When tetragonal Ce₂SnSiO₈ (I-4m2) is calculated with GGA-PBE, the atomic volume is 14.3 Å3/atom.
When CdZnS2 (R3m) is calculated with r²SCAN, the atomic volume is 22.4 Å3/atom.
We ran PBE+D3(BJ) on fcc Cu and found that its atomic volume is 11.4 Å3/atom. Experiment gives it a volume of 11.81 Å³/atom (diffraction).
We ran r²SCAN on tetragonal ordered Cd₀.₈Zn₀.₂Se (I-4m2) and found that its atomic volume is 27.6 Å3/atom.
We ran PET-MAD-S 1.6+D3(BJ) (machine-learned potential) on monoclinic AuScI₄ (C2/m) and found that its atomic volume is 34.0 Å3/atom.
When orthorhombic BaPbRu₂O₆ (Imm2) is calculated with GGA-PBE, the atomic volume is 13.0 Å3/atom.
We ran GGA-PBE on monoclinic InSbTe₃ (Cc) and found that its atomic volume is 38.5 Å3/atom.
We ran GGA-PBEsol on rhombohedral NaCu₃O₂ (R-3m) (at 2.5 gigapascals) and found that its atomic volume is 13.9 Å3/atom.
We ran GGA-PBEsol on C54 TiSi₂ (Fddd) and found that its atomic volume is 13.8 Å3/atom. Measurements on TiSi2 (Fddd) find a volume of 14.14 Å³/atom (diffraction).
We ran r²SCAN on fcc La (Fm-3m) and found that its atomic volume is 36.8 Å3/atom. When it is measured, the volume is 37.13 Å³/atom (diffraction).
When BaSrSnTiO6 (Pmmm) is calculated with rigid-ion Morse (force field), the atomic volume is 13.1 Å3/atom.
We ran LDA on HfTiGe2 (Amm2) and found that its atomic volume is 16.5 Å3/atom.
We ran r²SCAN on rhombohedral K₄ZnP₂ (R-3m) and found that its atomic volume is 34.2 Å3/atom. When it is measured, the volume is 34.53 Å³/atom (diffraction).
When tetragonal HfTlAlBi₂ (P-4m2) (under biaxial strain of -2.4% in the (100) plane) is calculated with GGA-PBE, the atomic volume is 32.1 Å3/atom.
When Cd3Hg2S2Te3 (Cm) (-3% biaxial strain in the (001) plane) is calculated with Stillinger-Weber (force field), the atomic volume is 29.1 Å3/atom.
When SbNbO4 (P21/c) is calculated with GGA-PBEsol, the atomic volume is 13.5 Å3/atom. As measured, SbNbO4 (Pna21) has a volume of 13.47 Å³/atom (diffraction).
We ran r²SCAN on rhombohedral ordered AlP₀.₅As₀.₅ (R3m) (under biaxial strain of -2.4% in the (0001) plane) and found that its atomic volume is 21.0 Å3/atom.
When rhombohedral GaAlO₃ (R-3) is calculated with LDA, the atomic volume is 9.0 Å3/atom.
When LaYAl2O6 (R32) (+2% uniaxial strain along [0001]) is calculated with r²SCAN, the atomic volume is 10.7 Å3/atom.
We ran EAM (force field) on B33 ZrNi (Cmcm) (under biaxial strain of -2.4% in the (001) plane) (remark: doubtful: it relaxed to a cell whose proportions differ from the given one's by over 8%) and found that its atomic volume is 15.5 Å3/atom. Measurements on unstrained ZrNi (Cmcm) find a volume of 16.65 Å³/atom (diffraction).
When orthorhombic Al₃PAs₂ (Imm2) is calculated with PBE+D3, the atomic volume is 22.5 Å3/atom.
When Ti6VC2N5 (R3m) is calculated with GFN1-xTB (tight binding), the atomic volume is 9.0 Å3/atom.
When trigonal Co₂NiSi₆ (P-3m1) (at 6 gigapascals) is calculated with GFN1-xTB (tight binding), the atomic volume is 13.5 Å3/atom.
We ran GGA-PBEsol on rhombohedral Ga₅Al₂SbAs₆ (R3m) and found that its atomic volume is 23.6 Å3/atom.
When Cd5S4Se (Imm2) (-2.4% uniaxial strain along [001]) is calculated with Stillinger-Weber (force field), the atomic volume is 25.1 Å3/atom.
We ran r²SCAN on orthorhombic ordered Cd₀.₇₅Zn₀.₂₅Te (Cmmm) and found that its atomic volume is 27.6 Å3/atom.
When CsPbCl3 (I4/mcm) is calculated with GGA-PBE, the atomic volume is 36.7 Å3/atom. Experiment gives CsPbCl3 (Pm-3m) a volume of 35.22 Å³/atom (diffraction).
We ran r²SCAN on cubic perovskite AgNbO₃ and found that its atomic volume is 12.4 Å3/atom. As measured, AgNbO3 (Pbcm) has a volume of 12.15 Å³/atom (292 K, diffraction).
When rhombohedral Si₂CGe (R3m) (under biaxial strain of +1% in the (0001) plane) is calculated with GFN1-xTB (tight binding), the atomic volume is 16.8 Å3/atom.
When cubic ordered Ta₀.₅Nb₀.₅Cr₂ (F-43m) (under biaxial strain of +1% in the (001) plane) is calculated with GGA-PBEsol, the atomic volume is 13.5 Å3/atom.
We ran MS2 on hcp Pt and found that its atomic volume is 15.0 Å3/atom. Measurements on Pt (Fm-3m) find a volume of 15.09 Å³/atom (diffraction).
When half-Heusler TiNiSn (F-43m) is calculated with GGA-PBE, the atomic volume is 17.6 Å3/atom. When it is measured, the volume is 17.47 Å³/atom (diffraction).